Calculated properties

B3LYP run on WCl4 (tungsten(IV) chloride) (space group #12), neutral W vacancy defect, 40-atom host supercell (remark: doubtful) finished: calculated widest gap in the density of states around E_F = 0.932 eV, calculated E_gap (HOMO-LUMO) = 0.932 eV
MVS run on Pt2PdAl (space group #69), neutral antisite Pd on the Pt sublattice (12-fold site), 32-atom host supercell finished: DOS within ~0.4 eV of E_F = 0.514 states/eV per atom
r2SCAN run on PbHfO3 (lead hafnium oxide) (space group #148) finished: calculated lowest direct bandgap = 4.197 eV [expt.: PbHfO3 (perovskite, Pbam): band gap 3.4 eV (optical measurement)]
LDA run on Sc3FeRu2Si3 (space group #38) finished: magnetization M = 0.03 Bohr magnetons per atom
HSE06 run on InGa4Al3P8 (space group #115), neutral antisite In on the Al sublattice (site 2 of 2), 32-atom host supercell finished: calculated widest gap in the density of states around E_F = 2.179 eV, calculated E_gap (HOMO-LUMO) = 2.179 eV
LDA run on MnAsSe4 (space group #12) finished: V/N = 20.7 A^3/atom
PBEsol run on K2CuVS4(100) surface (space group #70), film thickness 4.0 Å finished: conduction band minimum below the vacuum level = 3.75 eV
PBEsol run on La3RhAu (space group #63) finished: E_form = -0.59 eV/atom
r²SCAN+SOC run on Ru6Pt(11-20) surface (space group #166), film thickness 6.7 Å finished: DOS within ~0.2 eV of E_F = 1.213 states/eV per atom
PBEsol run on WPt3(001) surface (space group #59), film thickness 9.7 Å finished: calculated band gap = 0.00 eV
HSE06 run on B1 hafnium mononitride, Re-for-Hf substitution, sublattice concentration 1/16 finished: DOS within ~0.4 eV of E_F = 0.259 states/eV per atom
r²SCAN+D3(BJ) run on AsSeCl (space group #12), neutral antisite As on the Se sublattice, relative to the pure elements, supercell of 36 atoms (remark: doubtful: it includes the strain energy of another functional's geometry) finished: E_f = 1.12 eV
r²SCAN+D3(BJ)-ATM run on Ba2InO3Br (space group P4/nmm), neutral O vacancy (next to 1 In), 28-atom cell, from the pure elements finished: E_f = 4.67 eV
PBEsol run on BaSbAs(010) surface (space group #11), film thickness 10.7 Å (remark: doubtful) finished: DOS within ~0.2 eV of E_F = 0.512 states/eV per atom
vdW-DF3-opt1 run on TiRh2Al3, film with its surfaces parallel to the (110) planes, approximately 8 Å thick, indexed in the unit cell of the ordered structure finished: DOS within ~0.2 eV of E_F = 0.651 states/eV per atom
r2SCAN run on YRuSi(100) surface (space group #129), film thickness 18.7 Å finished: work function Φ = 3.70 eV